Task: estimate the PBE result for the (110) NbO2 surface (space group #88) (3.4 Å film).
Answer: workfunction 5.21 eV

Task: estimate the vdW-DF-cx result for the (110) surface of FeCo2Ni (space group P4/mmm) (3.5 Å film).
Answer: workfunction 4.82 eV

Q: What does PBEsol give for neutral V_{Bi} (site 2 of 2) in a sheet of GeBi2Te4 (under +1% of biaxial strain in its plane, 28-atom cell) (remark: doubtful)?
A: The workfunction is 5.21 eV.

Task: estimate the PBEsol result for the (10-10) Mn2P surface (space group #189) (15.6 Å film).
Answer: workfunction 4.42 eV

Q: What does PBE give for the (11-20) AlCu surface (space group #187) (7.0 Å film)?
A: The workfunction is 4.15 eV.

Q: What does LDA give for the (010) surface of WVO4 (space group Cmmm) (10.1 Å film)?
A: The workfunction is 5.65 eV.

Task: estimate the PBEsol result for the (101) ordered CoGe0.4Si0.6 surface (space group #123) (10.8 Å film).
Answer: workfunction 4.86 eV

Q: What does PBE give for the (10-10) NiFe surface (space group #166) (5.1 Å film)?
A: The workfunction is 4.52 eV.

Q: What does LDA give for In_{Sn} in a sheet of SnTiSe4 (25% In)?
A: The workfunction is 6.09 eV.

Task: estimate the PBE result for the (11-20) ordered Ga0.8Al0.2Sb surface (space group #160) (6.5 Å film) (remark: doubtful).
Answer: workfunction 4.50 eV

Task: estimate the HSE06 result for Bi substituting for Sn in a sheet of SnSb2Te4 (under +1% of biaxial strain in its plane, 1 in 4).
Answer: workfunction 4.08 eV

Task: estimate the PBE result for a (010) film of AuCuSn2 (about 11 Å thick ({0001} on the underlying hexagonal axes)).
Answer: workfunction 4.42 eV

Q: What does PBEsol give for the (010) FeNiB2 surface (space group #31) (15.3 Å film) (remark: doubtful)?
A: The workfunction is 4.52 eV.

Experiment gives the (110) surface of W (Im-3m) a work function of 5.3 eV (bcc, single crystal, (110) face, thermionic emission).
Task: estimate the LDA+SOC result for the (110) surface of W (space group Im-3m) (6.7 Å film).
Answer: workfunction 5.15 eV

When InSe (R3m) is measured, the work function is 4.5 eV ((001) face, XPS secondary-electron cutoff).
Q: What does r2SCAN give for the (110) rock-salt InSe surface (space group #225) (4.2 Å film)?
A: The workfunction is 5.09 eV.

Task: estimate the PBE result for the (11-20) TiAs surface (space group #194) (5.4 Å film).
Answer: workfunction 4.30 eV